Calculated properties

* CdMg3O4 in R-3m: vdW-DF-C09 theoretical band gap 2.32 eV
* HfRhSn in Pnma: GGA-PBEsol theoretical band gap 0.00 eV
* AcCuF₆ in No. 166: r²SCAN (remark: not the ground state) net magnetic moment 0.25 μB per atom
* C₂₄H₂₂N₂O₄ in No. 2, pressure: 1.5 GPa: HSE06+D3(BJ) volume 8.2 Å³ per atom [experimental value: C24H22N2O4 (P-1) at ambient pressure: volume 9.49 Å³/atom (293 K, diffraction)]
* Ag₂HgSiSe₂Te₂ in No. 8, Cm site ordering, fraction of unlike pairs = 58%: r²SCAN density 6.239 g/cm³, mean distance to the nearest neighbour 2.503 Å, lattice constant a 12.25 Å, lattice constant b 8.618 Å, lattice constant c 8.649 Å, β of the conventional cell 90.91 °
* In₂Al₂Ga₂Te₅Se in No. 8, uniaxial strain ε = +4.5% along [010]: MACE-MPA-0+D3(BJ) (machine-learned potential) volume 31.5 Å³ per atom
* C₁₆H₁₀ZnN₄O₂ in No. 2: r²SCAN+D3(BJ) volume 9.7 Å³ per atom
* C₈H₁₈N₂Te₄ in No. 12, -0.75% (100) biaxial strain: r²SCAN+D3(BJ) lattice constant a 16.17 Å, lattice constant b 7.423 Å, lattice constant c 7.360 Å, density 2.459 g/cm³, mean distance to the nearest neighbour 1.229 Å, shortest distance from H to its first shell of neighbours 1.056 Å